Calculated properties

LaNi4Si4 in Cmcm / r2SCAN meta-GGA / calculated density: 6.30 g cm⁻³ / energy relative to the most stable decomposition products: 32 meV atom⁻¹ / crystal binding energy relative to isolated atoms: 5.20 eV/atom / electronic DOS g(EF): 0.37 per eV per atom
U3Bi2N2 in #139 / r2SCAN meta-GGA / ΔHf: -1.1 eV/atom
NaMgAlO3 in #12 / r2SCAN meta-GGA / elastic shear modulus: 117.7 GPa / Young's modulus (Y): 282 GPa
YRu3Ga2 in #191 / r2SCAN meta-GGA / ΔHf: -0.4 eV/atom
potassium fluorohafnate in #63 / r2SCAN meta-GGA / calculated density: 4.80 g cm⁻³ / energy relative to the most stable decomposition products: -16 meV atom⁻¹ / crystal binding energy relative to isolated atoms: 5.19 eV/atom [experiment: K2HfF6 (C2/c): density 4.76 g/cm³]
SrIn2Se4 in I422 / r2SCAN meta-GGA / ΔHf: -1.2 eV/atom
Sr2CuNiO4 in #132 / r2SCAN meta-GGA / calculated density: 5.67 g cm⁻³ / energy relative to the most stable decomposition products: 88 meV atom⁻¹ / crystal binding energy relative to isolated atoms: 4.88 eV/atom / electronic DOS g(EF): 0.15 per eV per atom
Cs2SnSiI6 in I4/m / HSE06 hybrid DFT / calculated direct gap Eg^dir: 0.19 eV
AgMnF3 in #63, start: HSE06 / DFT (HSE06) / bandgap of the HSE06 calculation used as input to G0W0: 2.69 eV
ScZr3N5 in #8 / r2SCAN meta-GGA / magnetization M: 0.0 Bohr magnetons per atom
BiCoTe in #198 / r2SCAN meta-GGA / ΔHf: 0.0 eV/atom
TiMo3N3 in #221 / r2SCAN meta-GGA / magnetization M: 0.0 Bohr magnetons per atom
SrRu2O6 in #162 / r2SCAN meta-GGA / bulk modulus: 104 GPa
KTcCl3 in C2/c / G0W0 from r²SCAN, before the exciton / calculated G0W0 band gap without excitonic effects: 3.66 eV
CeZr2Si2H in #123 / GGA-PBE / mean atomic volume: 18 Å^3/atom
PrPt3In5 in Amm2 / r2SCAN meta-GGA / mean atomic volume: 21 Å^3/atom
gamma-TiAl in P4/mmm / r2SCAN meta-GGA / ΔHf: -0.4 eV/atom [experiment: formation enthalpy -72.7 kJ/mol]
CsTiF4 in Cmmm / r2SCAN meta-GGA / calculated direct gap Eg^dir: 0.09 eV
NaCl-type cuprous bromide / HSEsol / mean atomic volume: 19 Å^3/atom [experiment: CuBr (F-43m): volume 23.09 Å³/atom (diffraction)]
Ra2Fe2OSe2F2 in #139 / r2SCAN meta-GGA / ΔHf: -2.2 eV/atom
Bi3O4F in P2/c / r2SCAN meta-GGA / mean atomic volume: 18 Å^3/atom
VMnBe4 in #216 / r2SCAN meta-GGA / ΔHf: -0.3 eV/atom
MoPtAl6 in P4/nmm / r2SCAN meta-GGA / calculated density: 4.69 g cm⁻³ / crystal binding energy relative to isolated atoms: 4.33 eV/atom / electronic DOS g(EF): 0.31 per eV per atom
YZn3N3 in #194 / DD-r²SCANH with spin-orbit coupling / DD-r²SCANH Eg(min. direct) − Eg(fundamental): 0.00 eV